DFT results

* Re3SSe4Te (space group Cm): r2SCAN+rVV10 calculated bandgap 0.00 eV
* ordered KCl0.5Br0.5 (space group P4mm): AM05 calculated bandgap 4.05 eV
* YInGaN3 (space group I4mm): DFT (PBE) (remark: doubtful: the gap is so narrow that the bands may be crossed or inverted) calculated bandgap 0.02 eV
* GeZr3O8 (space group P-4m2): DFT (PBEsol) calculated bandgap 0.96 eV
* CsRbPdBr5F (space group Imm2): DFT-LDA calculated bandgap 0.53 eV
* CaTiO3 (space group P4mm): GW (G0W0@PBE) calculated bandgap 4.26 eV; vs experiment: CaTiO3 (Pnma): band gap = 3.4 eV
* cubic BaSnO3 (space group Pm-3m), +0.5% uniaxial strain along [001]: HSE06@PBE calculated bandgap 2.46 eV; vs experiment: unstrained BaSnO3 (cubic perovskite, Pm-3m): band gap = 2.95 eV (single crystal, optical transmission)
* rutile germanium dioxide (space group P4_2/mnm): DFT (PBEsol) calculated bandgap 1.56 eV; vs experiment: band gap = 4.68 eV (rutile)